hybrid DFT (HSE06) gives PbO (space group #160) a magnetic moment of 0.0 μB per atom.

r2SCAN+rVV10 gives Zn<sub>2</sub>I<sub>3</sub>Cl (space group #17) a density of 4.51 g/cm³ and a cohesive energy of 2.23 eV/atom.

r2SCAN, from the optical spectrum gives HgCaBa<sub>2</sub> (space group #123) a plasma energy of the free electrons of 3.16 eV.

isotropic Eliashberg theory in PBEsol gives Ga<sub>2</sub>Th (space group #141) a superconducting temperature by isotropic Eliashberg theory of 0.0 K. In the lab, it shows a superconducting temperature of 2.56 K (Cc type, tetragonal).

r2SCAN+rVV10 gives MgLi<sub>2</sub>H<sub>4</sub> (space group #74) a density of 1.03 g/cm³, an energy above competing phases of 16 meV/atom and a cohesive energy of 2.43 eV/atom.

DFT (r2SCAN) gives YB<sub>3</sub>O<sub>6</sub> (space group #176) a density of 2.35 g/cm³, an energy above competing phases of 92 meV/atom and a cohesive energy of 6.85 eV/atom.

DFT (r2SCAN) predicts that Li<sub>2</sub>Sb (space group #216) has a least plasma energy over polarisations of 5.44 eV, a share of sunlight that a flat surface absorbs of 31 %, a plasmonic quality −ε1/ε2 at 555 nm of 1.64, a reflectance at 555 nm of 59 %, a transmittance of daylight through a film 10 nm thick of 87 % and a contrast of the reflectance between polarisations at 555 nm of 0 points.

r2SCAN+rVV10 predicts that HgCu<sub>2</sub>Bi<sub>2</sub>S<sub>5</sub> (space group #160) has a formation energy of -0.3 eV per atom.

DFT (r2SCAN) gives ScRh3Be (space group Pm-3m) a formation energy of -0.5 eV per atom.

DFT (r2SCAN) gives SnZnYb (space group #186) a phonon-limited resistivity at 300 K of 18 μΩ cm. In the lab, SnZnYb (P63mc) shows a resistivity of 440 μΩ cm (300 K).

r2SCAN+rVV10 predicts that NaNbN2 (space group P63/mmc) has a hole mass in the heaviest direction of 1.06 mₑ, a holes' distance to the next band at their edge of 0.00 eV, an electrons' least distance to the next band, among the states near their edge of 0.33 eV and a holes' least distance to the next band, among the states near their edge of 0.00 eV.

DFT (r2SCAN) gives IrPd6Pt9P2 (space group Cm) a width of the hyperbolic range of photon energy of 0.00 eV, a chroma C* of 4, a lightness L* of 85, a redness a* of 1, a yellowness b* of 4 and a least plasma energy over polarisations of 2.35 eV.

DFT-PBEsol predicts that BeReZr (space group #62) has a magnetic moment of 0.0 μB per atom.

DFT-PBEsol predicts that Nb2ReAu2 (space group I4/mmm) has a volume of 17 Å³ per atom.

Boltzmann equation in r2SCAN+rVV10 predicts that TiAg<sub>2</sub>Cs<sub>2</sub>S<sub>4</sub> (space group #132) has a mean lattice thermal conductivity at 300 K by the Boltzmann equation in r2SCAN of 0.97 W/(m K).

DFT (r2SCAN) gives NaLi2As (space group Imm2) a volume of 17 Å³ per atom.

DFT (r2SCAN) predicts that Ir<sub>5</sub>Fe (space group #123) has a density of 20.29 g/cm³, an energy above competing phases of 41 meV/atom, a cohesive energy of 6.76 eV/atom and a states at Fermi level of 0.79 per eV per atom.

DFT (r2SCAN) gives Nb5Pd4As4 (space group I4/m) a width of the hyperbolic range of photon energy of 0.00 eV, a chroma C* of 1, a lightness L* of 76, a redness a* of -1, a yellowness b* of 1 and a least plasma energy over polarisations of 2.31 eV.

DFT (r2SCAN) predicts that Zn<sub>3</sub>B<sub>2</sub>O<sub>6</sub> (space group #15) has a holes' distance to the next band at their edge of 0.13 eV, an electrons' least distance to the next band, among the states near their edge of 1.19 eV, a holes' least distance to the next band, among the states near their edge of 0.05 eV, a distance from the electrons' edge to the other spin's of 0.00 eV and a distance from the holes' edge to the other spin's of 0.00 eV.

r2SCAN+rVV10, calibrated predicts that BaSn2OF4 (space group I4/mmm) has an isomer shift of ¹¹⁹Sn of 3.31 mm/s.

DFT (r2SCAN) gives CdMgCa (space group #38) a density of 3.76 g/cm³, an energy above competing phases of -4 meV/atom, a cohesive energy of 1.90 eV/atom and a states at Fermi level of 0.49 per eV per atom.

r2SCAN+rVV10 gives Zr<sub>2</sub>Si<sub>3</sub>Te (space group #63) a density of 5.59 g/cm³, an energy above competing phases of -3 meV/atom, a cohesive energy of 5.62 eV/atom and a states at Fermi level of 0.22 per eV per atom.

r2SCAN+D4 predicts that LaOBr (space group P4/nmm) has a static dielectric constant of 14. Measurements on LaOBr (tetragonal layered, P4/nmm) find a static permittivity of 9 (nanostructure, along c, 300 K, Dirac point shift in dual-gated graphene field-effect devices).

DFT (r2SCAN) predicts that Zr<sub>5</sub>Ba<sub>5</sub>Ge<sub>2</sub>S<sub>19</sub> (space group #4) has a theoretical least direct gap of 1.39 eV.

hybrid DFT (HSE06) gives SrDyAlO4 (space group I4mm) (remark: 4f levels left out) a theoretical least direct gap of 5.58 eV.

r2SCAN with independent particles and HSE06's gap gives B<sub>2</sub>S<sub>3</sub> (space group #193) (gap: HSE06, wavelength: 589, thickness: 500) a spread of the onset of absorption between polarisations of 0.96 eV, an absorption coefficient at 589 nm of 0.05 per μm, a limiting solar efficiency of a film 500 nm thick of 15.0 % and an electronic permittivity by independent particles of 5.34.

DFT (r2SCAN) gives double perovskite BiLaSr<sub>2</sub>O<sub>6</sub> a formation energy of -2.6 eV per atom.

PBEsol, harmonic predicts that beta-Li2TiO3 (space group C2/c) has a lowest optical phonon at Γ (negative if imaginary) by PBEsol of 71 cm⁻¹, a highest phonon at Γ without the LO shift by PBEsol of 714 cm⁻¹, a lowest phonon among the waves that double the cell (negative if imaginary) by PBEsol of 63 cm⁻¹, a most imaginary phonon (negative, or 0 if there is none) by PBEsol of 0 cm⁻¹, a top of the phonon spectrum by PBEsol of 751 cm⁻¹ and a mean phonon frequency by PBEsol of 380 cm⁻¹.

AMSET in r2SCAN with spin-orbit coupling predicts that InTlSe<sub>2</sub> (space group #166) (temperature: 600, carriers: electrons, doping: 19) has a Seebeck coefficient with 10¹⁹ electrons per cm³ at 600 K by AMSET of -221 μV/K.

hybrid DFT (HSE06) gives MoMgRb<sub>4</sub>N<sub>4</sub> (space group #23) a theoretical least direct gap of 3.05 eV.

r2SCAN+rVV10 with independent particles and HSE06's gap, where absorption reaches 1 per μm gives Al<sub>2</sub>GaAsSe<sub>3</sub> (space group #8) (remark: by direct transitions alone, 0.53 eV above the indirect gap) a photon energy at which absorption reaches 1 per μm of 2.26 eV.

hybrid DFT (HSE06) gives BiAlB<sub>2</sub>O<sub>6</sub> (space group #5) (remark: without LO-TO splitting) a highest zone-center phonon of 1474 cm⁻¹.